DFT results

* Mg5BeSSe5 (R3, #146): GW (G0W0@r2SCAN) calculated direct band gap 4.674 eV
* C2H8FN4O4P (Cc, #9), [001] axis strained uniaxially by -1.5%: r2SCAN+rVV10 calculated direct band gap 5.553 eV
* HfZr2GeO8 (I4/mmm, #139): HSE06 calculated direct band gap 1.126 eV, median optical transition energy 9.338 eV
* CsZnCdBO3Cl2 (R3, #146), under an applied pressure of 1 GPa: HSE06 calculated direct band gap 5.420 eV
* Bi3SbS2Te4 (R3m), -3.6% biaxial strain in the (0001) plane: TPSSh calculated direct band gap 1.319 eV
* C6H4BBrO2 (C2/c, #15), ε_biax = -1.5% in the (001) plane: HSE06+D3 calculated direct band gap 4.848 eV
* CaSn2Te3 (P-3m1, #164), +2% equibiaxial strain in (0001), other strain components zero: r2SCAN calculated direct band gap 0.854 eV
* MgHgCdSe3 (P3m1, #156), in the MgHgCdS3 lattice: PBE0@PBE calculated direct band gap 2.055 eV
* MgCd2Zn3S6 (P3m1, #156), ε_biax = -1% in the (11-20) plane: GW (G0W0@PBE) calculated direct band gap 2.508 eV
* CdHgZn3Se5 (Imm2, #44), ε_biax = +3% in the (001) plane: HSE03 calculated direct band gap 1.283 eV
* V4Co5Bi5 (I-4, #82), in the V4Co5Sb5 lattice: r2SCAN calculated direct band gap 1.077 eV
* LaYO3 (Imma), +1% biaxial strain in the (100) plane: WC calculated direct band gap 3.566 eV
* SrLaGaO4 (I4mm): HSE06 calculated direct band gap 5.049 eV
* AuAsS (Pca21), +3% biaxial strain in the (001) plane: MS-PBEl calculated direct band gap 1.118 eV
* SrYAuS3 (Cmcm): WC calculated direct band gap 1.506 eV
* Ga2Y3N5 (C2/m, #12): LDA calculated direct band gap 1.650 eV
* CsGeSbCl6 (P312, #149), in the CsGeSbBr6 lattice: AM05 calculated direct band gap 2.771 eV
* GeH2F2 (C2/m): HSE06 calculated direct band gap 4.950 eV
* Cu3AuS2 (R32, #155): mBJ calculated direct band gap 1.712 eV
* alpha-copper(I) gallium oxide, [1-100]–[0001] shear strain: +3.38%: GLLB-SC calculated direct band gap 2.949 eV [observed: unstrained CuGaO2 (Pna21): band gap = 1.47 eV (powder, diffuse reflectance absorption edge)]
* Ga6As3P2Sb (Cm, #8), [001] axis strained uniaxially by +1%: LC-ωPBE calculated direct band gap 5.262 eV, median optical transition energy 8.595 eV
* CuIn2SbSe2 (I-4m2, #119), in the CuIn2AsSe2 lattice: HSE06 calculated direct band gap 0.445 eV
* disodium selenate (Cmcm, #63), in the Na2SO4 lattice: HSE06@PBE calculated direct band gap 5.718 eV
* Mg3OSe2 (Immm, #71): DD-RSH-CAM calculated direct band gap 2.586 eV, median optical transition energy 7.671 eV